Computed values

LDA gives CdAg3 [I4/mmm] a cell volume per atom of 17 Å³/atom.
Stillinger-Weber (force field) predicts that ordered HgS₀.₆Se₀.₄ [R3m] has a minimum optical phonon frequency ω_min at the Γ point (imaginary modes negative) of 28.76 cm-1.
r²SCAN gives Ta₂Nb₂CN₃ [I4/mmm] a cell volume per atom of 11 Å³/atom.
MACE-MPA-0 (machine-learned potential) predicts that Ag2TaNbO6 [C2/c] has a cell volume per atom of 15 Å³/atom.
HSEsol predicts that WPtS₂Se₂ [C2/m] has a theoretical bandgap of 0.0 eV.
PET-OMat-S (machine-learned potential) gives rock-salt SiC [Fm-3m] (+3% biaxial strain in the (001) plane) a minimum optical phonon frequency ω_min at the Γ point (imaginary modes negative) of 188.0 cm-1.
PBE+D3(BJ) predicts that In4Ga3P7 [R3m] (remark: doubtful: it includes the strain energy of another functional's geometry) has an enthalpy of formation of -0.3 eV/atom.
r²SCAN gives an ultrathin sheet of BiSbI₆ an E_vac − E_CBM of 4.0 eV.
Experiment gives Rb4Au6S5 (P-62c) a volume of 28.63 Å³/atom (diffraction). GGA-PBEsol predicts that Rb4Au6S5 [P31m] has a cell volume per atom of 30 Å³/atom.
PBE+D3(BJ) predicts that HfSnS₂Se₂ [P3m1] (-1.5% biaxial strain parallel to (0001)) has a cell length a of 3.651 Å, a c of 11.99 Å, a ρ_calc of 6.231 g/cm³, a mean NN distance of 2.597 Å, a minimum distance from S to its nearest neighbors of 2.534 Å and a distance from S to its farthest first-shell neighbor of 2.582 Å.
PET-MAD-S 1.6 (machine-learned potential) predicts that TiMoCN [R3m] has an enthalpy of formation of -0.9 eV/atom.
As measured, HfO2 (Fm-3m) has a volume of 11.15 Å³/atom (diffraction). MS2 gives cubic HfO₂ [Fm3̄m] a cell volume per atom of 11 Å³/atom.
Measurements on GaAs (F-43m) find a volume of 22.59 Å³/atom (diffraction). r2SCAN+D3(BJ) predicts that B1 GaAs has a cell volume per atom of 19 Å³/atom.
GGA-PBE predicts that AgNiCu₂Al₄ [Pmmm] (+1.5% biaxial strain parallel to (001)) has a distance from Ag to its farthest first-shell neighbor of 3.086 Å and a strain along the (001) plane normal of -2.046 %.
r²SCAN predicts that NbSTe [R3m] has a cell volume per atom of 24 Å³/atom.
Stillinger-Weber (force field) gives CdS [P6₃mc] (applied [112̄0]–[11̄00] shear of +2.4%) a strain energy per atom of 1.878 meV atom⁻¹ and a tangential stress of 1.012 GPa.
GGA-PBEsol predicts that a sheet of WReO6 (+0.5% biaxial strain in its plane) has a strain energy per atom of 0.792 meV atom⁻¹ and a mean in-plane stress (σ_xx + σ_yy)/2 (negative in compression) of 1.686 N/m.
RPBE gives ZrMoN₂ [R3̄m] a theoretical bandgap of 0.0 eV.
GGA-PBEsol gives TiV3O8 [C2/m] (remark: without LO-TO splitting) an ω_max(Γ) of 713 cm-1.
In experiments on PtS2 (P-3m1), the volume is 18.26 Å³/atom (diffraction). GFN1-xTB (tight binding) gives PtS₂ [P6₃mc] (remark: doubtful: it relaxed to a cell whose proportions differ from the given one's by over 8%) a cell volume per atom of 17 Å³/atom.
PET-OMat-S (machine-learned potential) gives K₆MnO₄ [P6₃mc] a minimum optical phonon frequency ω_min at the Γ point (imaginary modes negative) of 65.09 cm-1.
r²SCAN gives Sc4InN5 [Immm] a theoretical bandgap of 1.0 eV.
GGA-PBE gives Ba2ZrTiO6 [Fm-3m] (at 5 GPa) a cell length a of 8.160 Å, a ρ_calc of 6.232 g/cm³, a mean NN distance of 2.174 Å, a minimum distance from Zr to its nearest neighbors of 2.098 Å, a distance from Zr to its farthest first-shell neighbor of 2.098 Å and a volumetric change of -2.946 %.
rSCAN predicts that an ultrathin sheet of YCI (biaxially strained in plane by +1.2%) has a density of states N(E) averaged over approximately E_F ± 0.2 eV of 0.314 states/eV per atom.
GGA-PBE predicts that PdCoB2 [I-4m2] has a cell volume per atom of 9 Å³/atom.
AM05 predicts that GeSnSTe [P4/mmm] has a theoretical bandgap of 0.0 eV.
GGA-PBEsol predicts that SiGe3 [P-6m2] has an enthalpy of formation of 0.0 eV/atom.
r2SCAN+D3(BJ) gives Be2AsI [P3m1] a minimum optical phonon frequency ω_min at the Γ point (imaginary modes negative) of 57.46 cm-1.
CHGNet 0.3.0 (machine-learned potential) gives HfWO₅ [Pm] (-1.5% biaxial strain parallel to (100)) a cell volume per atom of 14 Å³/atom.
MACE-MPA-0 (machine-learned potential) gives HfTiGe2 [Cmmm] a cell volume per atom of 17 Å³/atom.
PBE+U predicts that MgCo₂F₈ [I422] has a highest spin moment of any atom of 3.190 Bohr magnetons.
SevenNet-l3i5 (machine-learned potential) predicts that LiCdH2 [P4/mmm] (at 10 GPa) has a cell volume per atom of 10 Å³/atom.